{"compound": "MnPbTeO6", "space_group": "P312, No. 149", "method": "r2SCAN+U", "atomic volume [Å3/atom]": 14}
{"compound": "Au5MgSr", "space_group": "I-4m2, No. 119", "method": "r2SCAN", "atomic volume [Å3/atom]": 20}
{"compound": "MnCd2O4", "space_group": "Pbam, No. 55", "method": "r2SCAN+rVV10", "atomic volume [Å3/atom]": 11}
{"compound": "Al5MgSc2", "space_group": "P4/mmm, No. 123", "method": "r2SCAN", "atomic volume [Å3/atom]": 18}
{"compound": "Zn2Zr4S", "space_group": "C2/m, No. 12", "method": "r2SCAN", "atomic volume [Å3/atom]": 19}
{"compound": "CdK2O2", "space_group": "Pbcn, No. 60", "method": "r2SCANh", "atomic volume [Å3/atom]": 19, "experiment": "volume = 19.20 Å³/atom (diffraction)"}
{"compound": "Ba2Zn2P2O11Te", "space_group": "P21/c, No. 14", "method": "r2SCAN", "atomic volume [Å3/atom]": 15}
{"compound": "Al5Ru6Mn", "space_group": "Cmmm, No. 65", "method": "r2SCAN", "atomic volume [Å3/atom]": 13}
{"compound": "Ba2TiO4", "space_group": "P21/c", "method": "r2SCAN+rVV10", "atomic volume [Å3/atom]": 17, "experiment": "volume = 17.65 Å³/atom (diffraction)"}
{"compound": "SnCu2K2Te4", "space_group": "Ibam, No. 72", "method": "r2SCAN+rVV10", "atomic volume [Å3/atom]": 31}
{"compound": "Hf7Zn16YO32", "space_group": "C2/m, No. 12", "method": "r2SCANh", "atomic volume [Å3/atom]": 13}
{"compound": "calcium metaniobate", "space_group": "Pm-3, No. 200", "method": "HSE06", "atomic volume [Å3/atom]": 13, "experiment": "CaNb2O6 (Pbcn): volume = 12.41 Å³/atom (diffraction)"}